Relaxed structures from a DFT study of Mn on Ga's site in Ga2O3 (C2/m); octahedral Ga site, neutral

They can include metastable forms, forms that only their symmetry keeps from distorting, and reference structures, such as a clean host or a free molecule. Many lattices were held, and may come from another functional.

A supercell with the defect (35 Ga, 1 Mn and 54 O atoms, net moment 4 μB), relaxed in r2SCAN:
90
Lattice="0 9.1397 0 7.5287 4.5699 -5.651 -10.8849 0 -5.6579" pbc="T T T"
O -3.638 6.081 -9.936
O -3.649 9.132 -9.927
O -3.643 12.185 -9.929
Ga -2.641 4.562 -9.628
Ga -2.647 7.608 -9.637
Ga -2.651 10.655 -9.642
O -5.915 4.565 -9.103
O -5.91 7.607 -9.118
O 0.213 9.188 -9.098
O -5.915 10.659 -9.097
O 0.235 12.211 -9.126
O 0.154 6.208 -9.044
O -2.169 4.558 -7.854
O -2.205 7.618 -7.853
O -2.189 10.658 -7.861
Ga -5.451 4.554 -7.322
Ga 0.682 6.138 -7.307
Ga -5.435 7.585 -7.344
Ga 0.687 9.167 -7.321
Ga -5.453 10.646 -7.317
Ga 0.685 12.215 -7.33
O -4.456 3.03 -7.028
O 1.676 4.601 -7.038
O -4.435 6.066 -7.043
O 1.693 7.653 -7.006
O -4.465 9.122 -7.017
O 1.684 10.692 -7.035
Ga -8.677 1.519 -6.705
Ga -2.544 3.039 -6.698
Ga -8.683 4.554 -6.707
Ga 3.591 4.581 -6.699
Ga -2.534 6.087 -6.699
Ga -8.66 7.584 -6.729
Ga 3.6 7.628 -6.698
Ga -2.548 9.136 -6.698
Ga 3.597 10.674 -6.697
O -6.792 7.502 -6.088
O -6.787 1.508 -5.991
O -0.651 3.041 -6.016
O -6.789 4.545 -6.014
O 5.491 4.569 -6.01
O -0.654 6.1 -5.991
O 5.49 7.612 -6.013
O -0.652 9.142 -6.009
O 5.493 10.667 -6.005
O -8.851 3.046 -5.309
O -2.707 4.565 -5.294
O -8.854 6.082 -5.308
O 3.43 6.09 -5.301
O -2.715 7.623 -5.289
O -8.813 9.127 -5.28
O 3.436 9.146 -5.291
O -2.718 10.657 -5.293
O 3.432 12.188 -5.296
Ga -6.968 3.075 -4.578
Ga -0.821 4.565 -4.602
Ga -6.946 6.101 -4.648
Ga 5.33 6.085 -4.612
Ga -0.821 7.613 -4.599
Ga 5.327 9.138 -4.606
Mn -6.958 9.158 -4.622
Ga -0.815 10.655 -4.611
Ga 5.327 12.184 -4.602
O -5.047 3.061 -4.27
O 1.09 4.552 -4.288
O -5.038 6.101 -4.283
O 1.094 7.61 -4.268
O -5.072 9.153 -4.257
O 1.097 10.651 -4.275
Ga -4.054 1.539 -3.983
Ga 2.093 3.034 -3.988
Ga -4.043 4.581 -3.983
Ga 2.084 6.078 -4.003
Ga -4.054 7.626 -3.985
Ga 2.097 9.13 -3.983
O -1.174 3.036 -3.449
O -1.174 6.089 -3.437
O -1.172 9.137 -3.442
O -3.578 1.533 -2.21
O 2.57 3.03 -2.211
O -3.571 4.584 -2.206
O 2.541 6.058 -2.228
O -3.582 7.631 -2.209
O 2.566 9.132 -2.201
Ga -0.703 3.035 -1.671
Ga -0.695 6.088 -1.662
Ga -0.698 9.131 -1.666
O 0.3 1.514 -1.374
O 0.291 4.558 -1.381
O 0.305 7.612 -1.371

A supercell with the defect (63 Ga, 1 Mn and 96 O atoms, net moment 4 μB), relaxed in r2SCAN:
160
Lattice="0 -12.1863 0 10.8849 0 5.6579 -2.7817 -6.0931 11.3065" pbc="T T T"
O -0.283 -10.666 1.374
O -0.293 -7.615 1.377
O -0.297 -4.566 1.381
O -0.285 -1.517 1.378
Ga 0.714 -12.185 1.68
Ga 0.708 -9.138 1.67
Ga 0.701 -6.09 1.667
Ga 0.706 -3.046 1.666
O 3.569 -7.575 2.216
O 3.578 -4.55 2.2
O 3.591 -1.511 2.185
O 3.517 -10.55 2.262
O 1.167 -6.086 3.446
O 1.176 -3.04 3.445
O 1.179 -12.185 3.455
O 1.151 -9.13 3.452
Ga 4.042 -10.622 4.001
Ga 4.05 -7.595 3.99
Ga 4.045 -4.549 3.979
Ga 4.043 -1.499 3.979
O 5.033 -12.16 4.272
O 5.054 -9.108 4.303
O 5.045 -6.07 4.28
O 5.04 -3.024 4.269
Ga 0.815 -13.708 4.612
Ga 6.948 -12.175 4.613
Ga 0.816 -10.658 4.609
Ga 6.96 -9.128 4.614
Ga 0.812 -7.61 4.607
Ga 6.955 -6.082 4.613
Ga 0.815 -4.565 4.605
Ga 6.953 -3.035 4.61
O 2.71 -13.706 5.295
O 8.847 -12.183 5.299
O 2.704 -10.656 5.313
O 8.849 -9.14 5.302
O 2.706 -7.612 5.293
O 8.845 -6.088 5.304
O 2.71 -4.566 5.295
O 8.847 -3.036 5.3
O 0.648 -12.188 6.013
O 6.791 -10.661 6.015
O 0.644 -9.139 6.008
O 6.793 -7.609 6.019
O 0.648 -6.09 6.011
O 6.788 -4.56 6.014
O 0.651 -3.047 6.011
O 6.786 -1.516 6.011
Ga 2.541 -12.187 6.704
Ga 8.685 -10.662 6.704
Ga 2.539 -9.145 6.7
Ga 8.681 -7.611 6.709
Ga 2.544 -6.096 6.693
Ga 8.679 -4.564 6.706
Ga 2.544 -3.05 6.701
Ga 8.684 -1.518 6.702
O -1.688 -13.718 7.03
O 4.454 -12.188 7.034
O -1.695 -10.676 7.017
O 4.454 -9.143 7.04
O -1.689 -7.616 7.032
O 4.455 -6.096 7.036
O -1.686 -4.574 7.037
O 4.455 -3.05 7.032
Ga -0.687 -15.238 7.321
Ga 5.45 -13.712 7.323
Ga -0.692 -12.194 7.319
Ga 5.453 -10.665 7.325
Ga -0.703 -9.15 7.303
Ga 5.452 -7.62 7.324
Ga -0.686 -6.097 7.324
Ga 5.45 -4.573 7.325
O 2.187 -7.621 7.848
O 2.188 -13.715 7.862
O 8.327 -12.184 7.864
O 2.182 -10.667 7.866
O 8.328 -9.139 7.865
O 8.321 -6.086 7.868
O 2.187 -4.576 7.863
O 8.323 -3.04 7.864
O -0.209 -15.236 9.098
O 5.918 -13.719 9.102
O -0.224 -12.197 9.095
O 5.933 -10.673 9.101
O -0.246 -9.17 9.077
O 5.92 -7.619 9.104
O -0.218 -6.096 9.106
O 5.911 -4.576 9.106
Ga 2.65 -13.721 9.643
Ga 8.79 -12.185 9.643
Ga 2.659 -10.677 9.64
Ga 8.794 -9.137 9.644
Ga 2.665 -7.646 9.62
Ga 8.787 -6.087 9.647
Ga 2.651 -4.586 9.642
Ga 8.788 -3.043 9.644
O 3.644 -15.246 9.935
O 9.788 -13.708 9.934
O 3.655 -12.2 9.93
O 9.788 -10.662 9.932
O 3.67 -9.161 9.92
O 9.782 -7.61 9.938
O 3.64 -6.111 9.944
O 9.786 -4.564 9.937
Ga -0.556 -7.646 10.235
Ga -0.57 -16.751 10.258
Ga 5.557 -15.238 10.265
Ga -0.577 -13.712 10.262
Ga 5.565 -12.194 10.26
Ga -0.583 -10.676 10.254
Ga 5.571 -9.148 10.259
Ga 5.556 -6.099 10.266
O 1.316 -10.685 10.942
O 1.31 -7.729 10.877
O 1.317 -16.762 10.967
O 7.449 -15.241 10.955
O 1.315 -13.71 10.956
O 7.452 -12.195 10.953
O 7.454 -9.137 10.955
O 7.449 -6.091 10.958
O -0.746 -15.225 11.655
O 5.394 -13.716 11.666
O -0.747 -12.185 11.66
O 5.399 -10.666 11.666
O -0.749 -9.151 11.656
O 5.389 -7.611 11.671
O -0.705 -6.101 11.689
O 5.383 -4.577 11.673
Ga 1.157 -9.14 12.317
Mn 1.145 -6.077 12.343
Ga 1.138 -15.203 12.383
Ga 7.285 -13.717 12.358
Ga 1.151 -12.17 12.351
Ga 7.281 -10.67 12.359
Ga 7.283 -7.618 12.36
Ga 7.284 -4.576 12.36
O 3.057 -15.218 12.693
O 3.066 -12.177 12.688
O 3.065 -9.136 12.679
O 3.028 -6.082 12.705
Ga 4.047 -16.741 12.982
Ga 4.062 -13.699 12.982
Ga 4.064 -10.656 12.979
Ga 4.048 -7.61 12.977
O 6.929 -15.241 13.521
O 6.924 -12.194 13.517
O 6.933 -9.142 13.52
O 6.932 -6.096 13.524
O 4.524 -16.747 14.756
O 4.536 -13.697 14.759
O 4.532 -10.65 14.758
O 4.519 -7.601 14.753
Ga 7.404 -15.24 15.298
Ga 7.393 -12.193 15.295
Ga 7.407 -9.14 15.298
Ga 7.407 -6.098 15.299
O 8.406 -16.762 15.594
O 8.396 -13.714 15.581
O 8.389 -10.672 15.585
O 8.409 -7.617 15.593

A supercell with the defect (35 Ga, 1 Mn and 54 O atoms, net moment 4 μB), relaxed in HSE06:
90
Lattice="0 9.1259 0 7.529 4.563 -5.6313 -10.8985 0 -5.6559" pbc="T T T"
O -3.649 6.074 -9.922
O -3.66 9.12 -9.915
O -3.654 12.168 -9.915
Ga -2.661 4.557 -9.615
Ga -2.668 7.599 -9.624
Ga -2.671 10.642 -9.628
O -5.908 4.56 -9.083
O -5.903 7.596 -9.101
O 0.226 9.183 -9.073
O -5.909 10.644 -9.077
O 0.249 12.206 -9.105
O 0.168 6.208 -9.017
O -2.219 10.644 -7.851
O -2.2 4.554 -7.845
O -2.232 7.608 -7.844
Ga -5.454 4.547 -7.306
Ga 0.685 6.135 -7.284
Ga -5.438 7.573 -7.331
Ga 0.689 9.161 -7.299
Ga -5.454 10.629 -7.301
Ga 0.687 12.205 -7.312
O -4.469 3.026 -7.012
O 1.668 4.6 -7.015
O -4.447 6.058 -7.027
O 1.686 7.649 -6.984
O -4.477 9.107 -7.003
O 1.676 10.684 -7.015
Ga -8.693 1.518 -6.701
Ga -2.552 3.036 -6.69
Ga -8.696 4.548 -6.703
Ga 3.587 4.58 -6.684
Ga -2.542 6.08 -6.692
Ga -8.676 7.573 -6.727
Ga 3.596 7.622 -6.684
Ga -2.556 9.124 -6.689
Ga 3.592 10.665 -6.682
O -6.806 7.491 -6.093
O -6.798 1.497 -5.99
O -0.659 3.041 -6.015
O -6.801 4.539 -6.016
O 5.487 4.566 -6
O -0.662 6.095 -5.988
O 5.486 7.605 -6.005
O -0.66 9.133 -6.006
O 5.49 10.654 -5.995
O -8.86 3.043 -5.297
O -2.711 4.561 -5.276
O -8.864 6.076 -5.296
O 3.429 6.082 -5.277
O -2.719 7.616 -5.272
O -8.824 9.116 -5.268
O 3.435 9.135 -5.267
O -2.723 10.645 -5.276
O 3.431 12.172 -5.271
Ga -6.977 3.078 -4.565
Ga -0.824 4.56 -4.591
Ga -6.954 6.099 -4.643
Ga 5.329 6.077 -4.595
Ga -0.825 7.603 -4.586
Mn -6.966 9.149 -4.626
Ga 5.327 9.126 -4.588
Ga -0.819 10.641 -4.599
Ga 5.326 12.167 -4.583
O -5.052 3.063 -4.27
O 1.089 4.546 -4.28
O -5.043 6.099 -4.284
O 1.093 7.599 -4.262
O -5.075 9.145 -4.259
O 1.096 10.637 -4.27
Ga -4.068 1.543 -3.983
Ga 2.083 3.031 -3.981
Ga -4.057 4.58 -3.984
Ga 2.074 6.069 -3.996
Ga -4.067 7.621 -3.985
Ga 2.086 9.117 -3.977
O -1.158 3.033 -3.439
O -1.158 6.081 -3.427
O -1.156 9.124 -3.432
O -3.602 1.537 -2.213
O 2.55 3.026 -2.207
O -3.596 4.584 -2.21
O 2.521 6.05 -2.225
O -3.606 7.626 -2.212
O 2.544 9.119 -2.199
Ga -0.698 3.033 -1.665
Ga -0.69 6.08 -1.655
Ga -0.693 9.119 -1.659
O 0.295 1.514 -1.367
O 0.287 4.552 -1.373
O 0.3 7.602 -1.365

A supercell with the defect (35 Ga, 1 Mn and 54 O atoms, net moment 4 μB), relaxed in PBEsol:
90
Lattice="0 9.148 0 7.5225 4.574 -5.6366 -10.8866 0 -5.6577" pbc="T T T"
O -3.644 6.088 -9.924
O -3.655 9.142 -9.915
O -3.649 12.199 -9.915
Ga -2.648 4.569 -9.617
Ga -2.658 7.617 -9.625
Ga -2.662 10.668 -9.63
O -5.928 4.573 -9.093
O -5.922 7.617 -9.109
O 0.198 9.204 -9.084
O -5.927 10.671 -9.085
O 0.229 12.243 -9.119
O 0.14 6.213 -9.031
O -2.184 10.671 -7.853
O -2.167 4.564 -7.845
O -2.202 7.626 -7.845
Ga -5.451 4.559 -7.316
Ga 0.679 6.15 -7.296
Ga -5.436 7.592 -7.339
Ga 0.684 9.183 -7.311
Ga -5.455 10.654 -7.307
Ga 0.682 12.236 -7.321
O -4.462 3.033 -7.021
O 1.669 4.612 -7.025
O -4.439 6.072 -7.038
O 1.686 7.666 -6.996
O -4.468 9.13 -7.012
O 1.676 10.71 -7.028
Ga -8.68 1.52 -6.703
Ga -2.548 3.044 -6.694
Ga -8.684 4.56 -6.708
Ga 3.585 4.589 -6.689
Ga -2.537 6.094 -6.695
Ga -8.661 7.594 -6.729
Ga 3.595 7.639 -6.69
Ga -2.551 9.147 -6.695
Ga 3.591 10.689 -6.688
O -6.794 7.512 -6.085
O -6.788 1.499 -5.978
O -0.655 3.047 -6.009
O -6.79 4.55 -6.01
O 5.485 4.576 -5.996
O -0.657 6.108 -5.981
O 5.485 7.622 -6.001
O -0.656 9.154 -6
O 5.488 10.68 -5.991
O -8.853 3.051 -5.308
O -2.712 4.572 -5.289
O -8.856 6.092 -5.307
O 3.424 6.099 -5.292
O -2.72 7.634 -5.284
O -8.81 9.138 -5.279
O 3.429 9.158 -5.282
O -2.724 10.67 -5.289
O 3.426 12.202 -5.286
Ga -6.972 3.082 -4.568
Ga -0.824 4.572 -4.593
Ga -6.947 6.113 -4.647
Ga 5.324 6.093 -4.598
Ga -0.826 7.623 -4.588
Ga 5.321 9.149 -4.592
Mn -6.96 9.173 -4.618
Ga -0.82 10.668 -4.601
Ga 5.321 12.198 -4.586
O -5.05 3.069 -4.266
O 1.088 4.556 -4.278
O -5.041 6.112 -4.28
O 1.091 7.618 -4.26
O -5.079 9.166 -4.257
O 1.094 10.662 -4.268
Ga -4.061 1.544 -3.982
Ga 2.087 3.038 -3.978
Ga -4.049 4.59 -3.98
Ga 2.076 6.084 -3.995
Ga -4.061 7.64 -3.983
Ga 2.089 9.14 -3.976
O -1.184 3.041 -3.444
O -1.183 6.097 -3.431
O -1.181 9.148 -3.437
O -3.573 1.538 -2.212
O 2.578 3.032 -2.204
O -3.565 4.593 -2.207
O 2.545 6.065 -2.224
O -3.578 7.643 -2.21
O 2.571 9.142 -2.198
Ga -0.7 3.04 -1.671
Ga -0.691 6.096 -1.66
Ga -0.695 9.141 -1.664
O 0.298 1.518 -1.373
O 0.29 4.564 -1.379
O 0.304 7.622 -1.369
